Ba2CoB6O12 (R-3): theory against experiment

### Volume
| source | value | notes |
|---|---|---|
| PBE+U | 11.9 Å³/atom | calculated |
| PET-OMat-S (machine-learned potential) | 12 Å³/atom | calculated |
| DFT (PBEsol) | 11.25 Å³/atom | calculated |
| r2SCAN+U | 11.47 Å³/atom | calculated |
| expt. | 11.51 Å³/atom | diffraction |

### Lattice constant a
| source | value | notes |
|---|---|---|
| PBE+U | 7.128 Å | calculated |
| DFT (PBEsol) | 7.052 Å | calculated |
| expt. | 7.072 Å | diffraction structure determination |

### Lattice constant c
| source | value | notes |
|---|---|---|
| DFT (PBEsol) | 16.45 Å | calculated |
| PBE+U | 17.04 Å | calculated |
| expt. | 16.738 Å | diffraction structure determination |